First-principles data

[HSE06 hybrid DFT] ZrPdAg in P63/mmc, (10-10) surface, 12.3 Å film: calculated band gap = 0.0 eV
[HSE06 hybrid DFT] Y2RhCoC in P4/mmm, neutral Rh-on-Co antisite, 30-atom cell, from the pure elements (remark: doubtful: it includes the strain energy of another functional's geometry): E_f = -1.2 eV
[PET-OMat-S (machine-learned potential)] Pt-Co-Cu-Al compound PtCoCu2Al4 in I4/mmm, No. 139: bulk modulus B = 144 GPa
[r2SCAN meta-GGA] WZ indium(III) arsenide, germanium-for-indium substitution, 1/18 substitution: unit-cell parameter a = 4.316 angstrom, unit-cell parameter c = 7.040 angstrom, average distance from the dopant site to its 4 nearest neighbors = 2.533 angstrom, volume change per atom = -0.279 %
[r2SCAN meta-GGA] Y-Ru-Ni compound Y3Ru2Ni in P4/mmm, No. 123: average DOS within approximately ±0.2 eV of the Fermi level = 0.371 states/eV per atom
[PBEsol+D3] NaLi3O4 in Cm: volume per atom = 10 Å³ per atom
[r2SCAN meta-GGA] YAuO2 (yttrium gold oxide) in P6_3/mmc, No. 194: volume per atom = 17 Å³ per atom
[DFT (PBEsol)] chalcopyrite cadmium silicon arsenide in I-42d, No. 122, niobium-for-cadmium substitution, 1/10 substitution: total magnetic moment per cell = 1.074 μ_B, highest spin magnetic moment among all atomic sites = 0.570 μ_B
[mBEEF] Y3RuGa3Ge2 (yttrium ruthenium gallium germanide) in P31m, No. 157, neutral yttrium vacancy, periodic cell with 27 atoms: average DOS within approximately ±0.4 eV of the Fermi level = 0.398 states/eV per atom
[HSE06 hybrid DFT] Pd-In compound Pd3In in Pm-3m, No. 221, silver-for-indium substitution, 1/8 substitution: average DOS within approximately ±0.4 eV of the Fermi level = 0.555 states/eV per atom
[r²SCAN+D3(BJ)] ordered HfSe1.5Te0.5 in P3m1, No. 156, antimony-for-tellurium substitution (site 1 of 2), 1/8 substitution: unit-cell parameter a = 3.790 angstrom, unit-cell parameter c = 25.52 angstrom, average distance from the dopant site to its 3 nearest neighbors = 2.920 angstrom, volume change per atom = -0.415 %
[HSE06 hybrid DFT] Mg6W3O14N in Cm, No. 8, middle dopant–dopant configuration: unit-cell parameter a = 10.17 angstrom, length of lattice vector b = 11.40 angstrom, unit-cell parameter c = 10.07 angstrom, minimum distance between the two nitrogen atoms = 3.159 angstrom
[r2SCAN meta-GGA] CaGeN in P4/nmm: average DOS within approximately ±0.4 eV of the Fermi level = 0.159 states/eV per atom
[r²SCAN+rVV10] ScFe6Ge4 in R-3m, (0001) surface, 6.5 Å film (remark: not the ground state): magnetization M = 1.5 μ_B/atom
[M06-2X] CuCNS in P63mc: calculated largest spacing between adjacent energy levels near the Fermi level = 6.004 eV, calculated ε(lowest unoccupied) − ε(highest occupied) = 6.004 eV [experimental value: band gap 3.6 eV]
[HSE06 hybrid DFT] Hf5TaC2 in P3m1, neutral O interstitial, 32-atom cell, from the pure elements (remark: doubtful: it includes the strain energy of another functional's geometry): E_f = -6.0 eV